First-principles data

Compound, Space group, System, Functional, Remark, Magnetization M [μ_B/atom], expt.
Fe6GaSb, P-6m2, spins ferromagnetic, GGA-PBE, -, 1.73, -
intermetallic FeCoMnNi, Pmmm, on the lattice of FeCoPtNi, LDA, -, 1.30, "unstrained FeCoMnNi (fcc, Fm-3m): saturation moment per atom 0.19 μB (as-cast, not at 0 K)"
C15 NbCo2, Fd-3m, -, LDA (VWN), -, 0.00, -
NaCoF3, Cmcm, -, GGA-PBEsol, -, 0.60, -
EuSnN2 (europium tin nitride), P3m1, +1.6% biaxial strain in the (0001) plane, GGA-PBE, -, 1.64, -
VSnSe4, P-3m1, -, GGA-PBEsol, -, 0.19, -
Y4MnFe3Si4, P-4m2, on the lattice of La4MnFe3Si4, GGA-PBEsol, -, 0.18, -
fcc elemental iron, Fm-3m, -, GGA-PBE, -, 2.67, "Fe (fcc, Fm-3m): saturation moment per atom 2.5 μB (film, metastable fcc, epitaxial, high-spin, lattice constant 3.65 A)"
PtFe, Pm-3m, -, GGA-PBE, not the ground state, 1.72, PtFe (P4/mmm): net moment 1.7 μB/atom
intermetallic YHf2V, Pmm2, -, GGA-PBE, -, 0.36, -
B2 CeMg, Pm-3m, -, GGA-PBE, doubtful, 0.38, -
TaVO4 (tantalum vanadium oxide), Cmmm, on the lattice of TaNbO4, PW91, -, 0.32, -